DFT results

r2SCAN+rVV10 predicts that cubic PbSe3Sr3Te (Pm-3m) has a mean atomic volume of 32 Å^3/atom.

DFT (r2SCAN) gives Sc6TiNb5O24 (P-1) a mean atomic volume of 12 Å^3/atom.

As measured, Ir3Zr (Pm-3m) has a volume of 15.33 Å³/atom (diffraction). DFT (r2SCAN) predicts that L12 Ir3Zr (Pm-3m) has a mean atomic volume of 15 Å^3/atom.

DFT (r2SCAN) predicts that hexagonal barium oxide (P-6m2) has a mean atomic volume of 21 Å^3/atom.

DFT (r2SCAN) gives CrO(PO4) (P4/n) a mean atomic volume of 12 Å^3/atom.

DFT (r2SCAN) gives orthorhombic AsGe2Ir3Rb2 (Cmcm) a mean atomic volume of 24 Å^3/atom.

hybrid DFT (HSE06) gives rhombohedral O9Sc4Sr3 (R3) a mean atomic volume of 14 Å^3/atom.

r2SCAN+rVV10 gives SrMgSi2S6 (I4/mcm) a mean atomic volume of 24 Å^3/atom.

r2SCAN+rVV10 predicts that orthorhombic CsGe12Nb6Sb8Te4Zr6 (Fmmm) has a mean atomic volume of 24 Å^3/atom.

DFT (r2SCAN) gives tetragonal FeMnNi4Rh2 (I4/mmm) a mean atomic volume of 12 Å^3/atom.

DFT (r2SCAN) gives tetragonal Cu8NbSi8Zr3 (P4/mmm) a mean atomic volume of 14 Å^3/atom.

r2SCAN+rVV10 gives monoclinic ordered ZnSn0.5Ge0.5N2 (Pc) a mean atomic volume of 12 Å^3/atom.

r2SCAN+rVV10 gives Ba4Zn5As4O3 (C2221) a mean atomic volume of 21 Å^3/atom.

DFT-PBEsol predicts that cubic ordered Hf0.25Zr0.75C (Pm-3m) has a mean atomic volume of 13 Å^3/atom.

BEEF-vdW predicts that cubic Ir2LiSi (Fm-3m) has a mean atomic volume of 12 Å^3/atom.

Experiment gives LaNO2Si (P63/mcm) a volume of 14.73 Å³/atom (diffraction). DFT (r2SCAN) gives monoclinic LaNO2Si (C2/c) a mean atomic volume of 15 Å^3/atom.